DFT results

MgCoH₃ (Pnma) by r2SCAN → maximum on-site magnetic moment 1.20 Bohr magnetons, μ_0M_s 0.00 T, energy change from FM to the most stable non-FM ordering -217 meV per magnetic atom
Ruddlesden-Popper Sr₂CoO₄ by r2SCAN → maximum on-site magnetic moment 1.68 Bohr magnetons, μ_0M_s 0.27 T, magnitude of the spin polarization at the Fermi level 73 %, energy change from FM to the most stable non-FM ordering 6 meV per magnetic atom
Ba₃PtC₂ (R3̄) by HSE06 → maximum on-site magnetic moment 0.02 Bohr magnetons, μ_0M_s 0.01 T
InCr(BO₃)₂ (R3̄) by r2SCAN+U (remark: the magnetic order is undecided) → maximum on-site magnetic moment 2.48 Bohr magnetons, μ_0M_s 0.37 T, energy change from FM to the most stable non-FM ordering 0.0 meV per magnetic atom
Na₂CrMoS₄ (R3̄m) by r2SCAN → maximum on-site magnetic moment 2.76 Bohr magnetons, μ_0M_s 0.00 T, energy change from FM to the most stable non-FM ordering -75 meV per magnetic atom
La₅NiGa₄ (P1̄) by r2SCAN → maximum on-site magnetic moment 0.08 Bohr magnetons, μ_0M_s 0.03 T, magnitude of the spin polarization at the Fermi level 17 %, energy change from FM to the most stable non-FM ordering 3 meV per magnetic atom
Ni₃TlSnS₂ (R3̄m) by r2SCAN (remark: the magnetic order is undecided) → maximum on-site magnetic moment 0.27 Bohr magnetons, μ_0M_s 0.09 T, magnitude of the spin polarization at the Fermi level 17 %, energy change from FM to the most stable non-FM ordering 3 meV per magnetic atom
AgF₂ (argentic fluoride) (Pbca) by PBE → maximum on-site magnetic moment 0.33 Bohr magnetons, μ_0M_s 0.00 T, energy change from FM to the most stable non-FM ordering -20 meV per magnetic atom; vs lab value: ordered moment = 0.7 μB (powder, for Ag, neutron diffraction)
MgMnRh₂ (P4/mmm) by r2SCAN → maximum on-site magnetic moment 3.84 Bohr magnetons, μ_0M_s 0.00 T, magnitude of the spin polarization at the Fermi level 0.0 %, energy change from FM to the most stable non-FM ordering -57 meV per magnetic atom
Ba2MnO4F2·H2O (P-421m) by r2SCAN+U (remark: the magnetic order is undecided) → maximum on-site magnetic moment 0.84 Bohr magnetons, μ_0M_s 0.00 T, energy change from FM to the most stable non-FM ordering -1 meV per magnetic atom
Cu₂MnO₄ (Pmmn) by r2SCAN → maximum on-site magnetic moment 2.52 Bohr magnetons, μ_0M_s 0.00 T, energy change from FM to the most stable non-FM ordering -23 meV per magnetic atom
KVF₃ (potassium vanadium trifluoride) (R3̄m) by r2SCAN+U → maximum on-site magnetic moment 2.25 Bohr magnetons, μ_0M_s 0.00 T, energy change from FM to the most stable non-FM ordering -85 meV per magnetic atom
SrMnHf₂O₆ (Pmc2₁) by r2SCAN+U → maximum on-site magnetic moment 4.13 Bohr magnetons, μ_0M_s 0.00 T, energy change from FM to the most stable non-FM ordering -8 meV per magnetic atom
Ti3Ga2 (P4/mbm) by r2SCAN → maximum on-site magnetic moment 1.08 Bohr magnetons, μ_0M_s 0.00 T, magnitude of the spin polarization at the Fermi level 0.0 %, energy change from FM to the most stable non-FM ordering -63 meV per magnetic atom
Cu3Au-type Mn₃Pt by PBE → maximum on-site magnetic moment 2.95 Bohr magnetons, μ_0M_s 0.33 T, magnitude of the spin polarization at the Fermi level 13 %, energy change from FM to the most stable non-FM ordering -262 meV per magnetic atom; vs lab value: ordered moment = 3 μB (cubic, for Mn, 77 K)
K2Mn3S4 (P2/c) by r2SCAN+rVV10 → maximum on-site magnetic moment 4.05 Bohr magnetons, μ_0M_s 0.00 T, energy change from FM to the most stable non-FM ordering -334 meV per magnetic atom
CrOCl (chromium(III) oxide chloride) (Pmmn) by r2SCAN+rVV10 (remark: the magnetic order is undecided) → maximum on-site magnetic moment 2.44 Bohr magnetons, μ_0M_s 0.74 T, energy change from FM to the most stable non-FM ordering 0.0 meV per magnetic atom
RbZnUTe₃ (Cmcm) by r2SCAN (remark: the magnetic order is undecided) → maximum on-site magnetic moment 2.84 Bohr magnetons, μ_0M_s 0.16 T, energy change from FM to the most stable non-FM ordering 0.0 meV per magnetic atom
güggenite (Cu₂MgO₃) by r2SCAN → maximum on-site magnetic moment 0.56 Bohr magnetons, μ_0M_s 0.00 T, energy change from FM to the most stable non-FM ordering -115.3 meV per magnetic atom; vs lab value: ordered moment = 0.32 μB (for Cu)
MnCrF6 (P21/c) by r2SCAN+U (remark: the magnetic order is undecided) → maximum on-site magnetic moment 3.30 Bohr magnetons, μ_0M_s 0.48 T, energy change from FM to the most stable non-FM ordering -4 meV per magnetic atom
LiV₂Br₂Cl₄ (Pnn2) by r2SCAN → maximum on-site magnetic moment 2.21 Bohr magnetons, μ_0M_s 0.30 T, magnitude of the spin polarization at the Fermi level 100 %, energy change from FM to the most stable non-FM ordering 15 meV per magnetic atom
tavorite iron(III) sulfate fluoride (C2/c) by r2SCAN+U → maximum on-site magnetic moment 4.04 Bohr magnetons, μ_0M_s 0.00 T, energy change from FM to the most stable non-FM ordering -62 meV per magnetic atom; vs lab value: ordered moment = 4.32 μB (for Fe, 2 K, neutron powder diffraction)
ZnCoSe₂ (I4̄2d) by r2SCAN+rVV10 → maximum on-site magnetic moment 2.28 Bohr magnetons, μ_0M_s 0.00 T, energy change from FM to the most stable non-FM ordering -118 meV per magnetic atom
VSeS (P3m1) by r2SCAN (remark: the magnetic order is undecided) → maximum on-site magnetic moment 1.13 Bohr magnetons, μ_0M_s 0.20 T, magnitude of the spin polarization at the Fermi level 78 %, energy change from FM to the most stable non-FM ordering 2 meV per magnetic atom